PET-OMat-S (machine-learned potential) predicts that trigonal AlN₂Y (space group P3m1) ((0001) plane strained biaxially by -1%) has an elastic strain energy of 1.550 meV atom⁻¹ and an average in-plane stress (tensile positive) of -1.751 GPa.

GW (G0W0@PBE) predicts that GaAl3Sb2As2 (space group P-4m2) has a calculated band gap of 1.46 eV.

PBEsol predicts that γ-H₂V (space group Fm3̄m) has an atomic volume of 6.0 A^3/atom. As measured, H2V (Fm-3m) has a volume of 6.49 Å³/atom (diffraction).

PET-OMAD-S (machine-learned potential) predicts that zinc-blende AlAs (+1.6% strain along [001], no Poisson relaxation) has an elastic strain energy of 1.862 meV atom⁻¹ and a uniaxial stress σ (positive in tension) of 1.602 GPa.